Simulation summary

GFN1-xTB (tight binding) run on monoclinic SnSi11 (C2, no. 5), keeping the GeSi11 lattice (remark: doubtful: the gap is so narrow that the bands may be inverted) finished: hole mass (harmonic mean over directions) = 0.274 m_e
vdW-DF2 run on orthorhombic VOCl (Pmmn, no. 59), biaxially strained by -1.6% in the (001) plane finished: volume = 17.2 Å³ per atom [expt.: unstrained VOCl (Pmmn): volume = 16.44 Å³/atom (diffraction)]
PET-OMat-S (machine-learned potential) run on monoclinic TiNbMo2 (C2/m, no. 12) finished: formation energy = -0.06 eV per atom
PBE0@PBE run on rhombohedral LaYAlGaO6 (R3, no. 146), biaxially strained by -1.5% in the (0001) plane finished: computed smallest direct gap = 7.433 eV
r2SCAN+SOC run on tetragonal Th3Ge2 (P4/mbm, no. 127) finished: density of states within about 0.2 eV of the Fermi level = 0.801 states/eV per atom
PBEsol run on Sn6C5Ge (P3m1), at 8 GPa finished: density of states within about 0.4 eV of the Fermi level = 0.152 states/eV per atom
PBE+D3(BJ) run on zinc-blende AlP (F-43m) finished: longitudinal speed of sound in a polycrystal = 8.011 km/s, transverse speed of sound in a polycrystal = 4.535 km/s, elastic Debye temperature = 550.6 K [expt.: Debye temperature = 687 K (300 K)]
PET-OMat-S (machine-learned potential) run on rhombohedral PdSnSb2 (R3m, no. 160) finished: bulk modulus = 50 GPa
PBE+SOC run on TaSe2, sheet, -1.2% biaxial strain in its plane finished: density of states within about 0.2 eV of the Fermi level = 0.735 states/eV per atom
rSCAN run on Cd4SeTe3 (P-4m2) (remark: doubtful: it includes the strain energy of another functional's geometry) finished: formation energy = -0.59 eV per atom
non-SCC DFTB (tight binding) run on tetragonal SiO2 (P4_12_12, no. 92), at a pressure of 6 GPa finished: enthalpy relative to the I4/mmm structure = -198.6 meV/atom
PET-MAD-S 1.6 (machine-learned potential) run on rhombohedral SrLa (R-3m, no. 166) finished: lowest optical phonon at the zone centre (negative if imaginary) = 50.74 cm⁻¹
PET-OMat-S (machine-learned potential) run on orthorhombic ZrTi3O8 (Immm, no. 71), biaxially strained by +2% in the (001) plane finished: energy relative to the unstrained cell = 15.18 meV/atom, mean in-plane stress, positive in tension = 10.34 GPa
PBEsol run on tetragonal Ba2ZrTiO6 (P4/mmm, no. 123) finished: volume = 13.7 Å³ per atom
r²SCAN run on monoclinic Ba2Zr2N3F3 (Cm, no. 8), keeping the Ba2Ti2N3F3 lattice (remark: doubtful) finished: density of states within about 0.2 eV of the Fermi level = 0.141 states/eV per atom
SevenNet-l3i5 (machine-learned potential) run on monoclinic CuGaSiO4 (Cc, no. 9), biaxially strained by +0.5% in the (001) plane (remark: doubtful: it relaxed to a cell whose proportions differ from the given one's by over 8%) finished: volume = 11.8 Å³ per atom
PET-OMAD-S (machine-learned potential) run on orthorhombic NbWMo5 (Fmm2, no. 42), +1.6% strain along [001], no Poisson relaxation finished: energy relative to the unstrained cell = 4.412 meV/atom, uniaxial stress, positive in tension = 5.506 GPa
PET-OMat-S (machine-learned potential) run on hexagonal CrWN2 (P-6m2, no. 187) finished: volume = 9.6 Å³ per atom
PBEsol run on rhombohedral CdSnSSe (R3m, no. 160) finished: shear modulus (Hill average) = 24.77 GPa, Young's modulus (Hill average) = 66.05 GPa, elastic constant C11 = 101.9 GPa, elastic constant C12 = 51.20 GPa, elastic constant C13 = 51.05 GPa, elastic constant C33 = 85.47 GPa
PET-OMat-S (machine-learned potential) run on C11b WSi2, uniaxial strain ∥ [001]: +2% finished: volume = 13.8 Å³ per atom [expt.: unstrained WSi2 (I4/mmm): volume = 13.48 Å³/atom (diffraction)]
PBE0@PBE run on MgZnSeTe (R3m) finished: computed band gap = 3.17 eV
PBEsol run on monoclinic NaOH finished: formation energy = -1.36 eV per atom [expt.: NaOH (rhombic, Cmcm): formation enthalpy = -425 kJ/mol (298 K)]
PBEsol run on orthorhombic ScPb2TaO6 (Amm2, no. 38), biaxially strained by +1% in the (001) plane finished: computed smallest direct gap = 2.836 eV
PBEsol run on ilmenite-type NaBiO3 (remark: doubtful) finished: hole mass (harmonic mean over directions) = 4.772 m_e